DFT results

| crystal | symmetry | system | observed | functional | remark | result |
|---|---|---|---|---|---|---|
| nickel diselenide (NiSe2) | P-3m1 | - | - | rVV10 | without LO-TO splitting | highest zone-center phonon frequency 246 cm⁻¹ |
| Ge2N2O | Cmc2_1 | under uniaxial strain of -1% in the [010] direction | - | BEEF-vdW | - | energy relative to the unstrained cell 0.705 meV/atom; uniaxial stress, positive in tension -1.351 GPa |
| ordered Mg0.5Zn0.5O | P-4m2 | - | Mg0.5Zn0.5O (alloy, P63mc): band gap = 4.5 eV (film) | GW (G₀W₀@r2SCAN) | - | theoretical smallest direct gap 4.127 eV |
| TiIr2Al | Fm-3m | - | - | DFT-HSE06 | - | density of states within about 0.2 eV of the Fermi level 0.795 states/eV per atom |
| InAuO2 | P63/mmc | - | - | rev-vdW-DF2 | - | volume 15.0 Å³ per atom |
| Ti2TaB6 | P6/mmm | - | - | DFT-r2SCAN | - | theoretical band gap 0.00 eV |
| NbPdSi | P6_3/mmc | - | - | mBEEF | - | density of states within about 0.2 eV of the Fermi level 0.486 states/eV per atom |
| Ta5Mo3 | P4/mmm | - | - | DFT-HSE06 | - | density of states within about 0.2 eV of the Fermi level 0.842 states/eV per atom |
| MoTlOCl4 | C2 | - | - | DFT-HSE06 | - | theoretical band gap 1.79 eV |
| La2N | P4/mmm | - | - | DFT-PBEsol | - | elastic constant C13 35.34 GPa; elastic constant C33 193.1 GPa; elastic constant C44 37.04 GPa; Drude plasma energy (mean over directions) 5.040 eV; Drude plasma energy (in the basal plane) 5.135 eV; Drude plasma energy (along c) 4.842 eV |
| Ge3SeTe2 | C2/c | - | - | B3LYP | - | theoretical smallest direct gap 0.889 eV |
| AlP | I4/m | at 1 GPa | - | SOGGA | - | density of states within about 0.2 eV of the Fermi level 0.325 states/eV per atom |
| Ag2Al7 | P-31m | - | - | HISS | - | theoretical band gap 0.00 eV |
| BaCaAu2Ag2 | P-3m1 | - | - | DFT-HSE06 | - | density of states within about 0.2 eV of the Fermi level 0.244 states/eV per atom |
| InGaS3 | Cmc21 | -1.5% biaxial strain in the (010) plane | - | r2SCAN+D3(BJ) | - | lowest optical phonon at the zone centre (negative if imaginary) 41.87 cm⁻¹ |
| CdLaAuGa | F-43m | - | - | DFT-r2SCAN | - | formation energy -0.57 eV per atom |
| AlPbP | P3m1 | - | - | LAK | doubtful: it includes the strain energy of another functional's geometry | formation energy -0.28 eV per atom |
| Cd6Ga2N | Fm-3m | - | - | PET-OMAD-S (machine-learned potential) | without LO-TO splitting | highest zone-center phonon frequency 324 cm⁻¹ |
| CuAl2-type Ta2Ni | I4/mcm | - | - | MACE-MPA-0 (machine-learned potential) | - | formation energy -0.23 eV per atom |
| nickel diarsenide (NiAs2) | Pnnm | in the unit cell of NiP2 | - | DFT-PBEsol | - | density of states within about 0.2 eV of the Fermi level 0.286 states/eV per atom; Drude plasma energy (mean over directions) 4.569 eV |
| La3FeSb | P4mm | - | - | HSEsol | - | lowest optical phonon at the zone centre (negative if imaginary) 61.12 cm⁻¹ |
| PtFe3 | R-3m | - | PtFe3 (Pm-3m): volume = 12.97 Å³/atom (diffraction) | DFT-HSE06 | - | volume 13.5 Å³ per atom |
| Cu3AgCl4 | I-42m | +0.8% biaxial strain in the (001) plane | - | r2SCAN+D4 | - | energy relative to the unstrained cell 0.136 meV/atom; mean in-plane stress, positive in tension 0.138 GPa |
| InAl3PSb3 | R3m | -3% uniaxial strain along [11-20] | - | DD-r2SCANH+SOC | - | theoretical band gap 0.88 eV |